FeB-type TiSi by r²SCAN -> volume 15 A^3/atom
orthorhombic ordered Ga0.5Al0.5Sb0.75As0.25 in Fmm2, No. 42 by PET-OMAD-S (machine-learned potential) -> volume 27 A^3/atom
hexagonal MoP in P63/mmc, No. 194 by PBE -> volume 15 A^3/atom [measured: MoP (P-6m2): volume 14.35 Å³/atom (diffraction)]
cubic Pd12InPb3 in Im-3m, No. 229 by MACE-MPA-0 (machine-learned potential) -> volume 17 A^3/atom
orthorhombic LiCuGa2S4 in Fmm2, No. 42 by PBEsol -> volume 19 A^3/atom
Sr2PbO4-type Cd2SnO4 by MACE-MPA-0 (machine-learned potential) -> volume 13 A^3/atom [measured: volume 12.51 Å³/atom (diffraction)]
monoclinic ordered Ga0.5Al0.5As0.5P0.5 in Cm, No. 8 by r2SCAN+D4 -> volume 21 A^3/atom
rhombohedral LiMnS2 in R-3m, No. 166 by PBE (remark: not the ground state) -> volume 16 A^3/atom
monoclinic YGaSc3N5 in Cm, No. 8 by PBEsol -> volume 12 A^3/atom
Sb4Se3Te3 in C2/m by rev-vdW-DF2 -> volume 30 A^3/atom
Ni3Fe in I4/mmm by EAM (force field) -> volume 11 A^3/atom [measured: Ni3Fe (Pm-3m): volume 11.14 Å³/atom (diffraction)]
α-cristobalite SiO2 by BKS (force field) -> volume 13 A^3/atom [measured: volume 14.35 Å³/atom (diffraction)]
YScAl2O6 in Imm2 by SevenNet-l3i5 (machine-learned potential) -> volume 10 A^3/atom
monoclinic HfVTi2Si8 in Cm, No. 8 by PBEsol -> volume 14 A^3/atom
rhombohedral RbLaO2 in R-3m, No. 166 by PET-OMat-S (machine-learned potential) -> volume 20 A^3/atom [measured: volume 19.82 Å³/atom (diffraction)]
cubic WO3 by PET-OMAD-S (machine-learned potential) -> volume 14 A^3/atom [measured: WO3 (P21/c): volume 13.22 Å³/atom (diffraction)]
orthorhombic IrPdGe2 in Pmc21, No. 26 by PET-OMat-S (machine-learned potential) -> volume 16 A^3/atom
trigonal ordered In1.5Al0.5BN3 in P31m, No. 157 by PBE -> volume 11 A^3/atom
cubic FeAl in Pm-3m, No. 221 by PBE -> volume 12 A^3/atom [measured: volume 12.32 Å³/atom (diffraction)]
rhombohedral ordered GaTe0.5Se0.5 in R3m, No. 160 by r2SCAN+D3(BJ)-ATM -> volume 28 A^3/atom
VRuCoNiSi8 in Cm by PBE -> volume 14 A^3/atom
zinc-blende InSb in F-43m by PBE -> volume 37 A^3/atom [measured: volume 33.98 Å³/atom (diffraction)]
tetragonal ordered Mo0.5W0.5O3 in P4mm, No. 99 by PBEsol -> volume 14 A^3/atom
tetragonal ordered SrZr0.5Ti0.5O3 in P4/mmm, No. 123 by PBE -> volume 13 A^3/atom
trigonal ordered Sc0.5Al0.5N in P3m1, No. 156 by PBEsol -> volume 12 A^3/atom
monoclinic ordered HfGe0.5Si0.5O4 in C2, No. 5 by PBEsol -> volume 24 A^3/atom
rhombohedral SbI3 in R-3, No. 148 by LDA -> volume 39 A^3/atom [measured: volume 42.20 Å³/atom (diffraction)]
tetragonal ordered Na0.5Li0.5InTe2 in I422, No. 97 by PET-MAD-S 1.6 (machine-learned potential) -> volume 31 A^3/atom
monoclinic ordered TiGe0.5Si1.5 in C2, No. 5 by PBEsol -> volume 14 A^3/atom
full-Heusler TiRu2Al by PBEsol -> volume 14 A^3/atom
FeSi-type RhSn by MACE-MPA-0 (machine-learned potential) -> volume 17 A^3/atom [measured: volume 16.90 Å³/atom (diffraction)]
orthorhombic ordered PbHf0.5Ti0.5O3 in Amm2, No. 38 by MACE-MPA-0 (machine-learned potential) -> volume 14 A^3/atom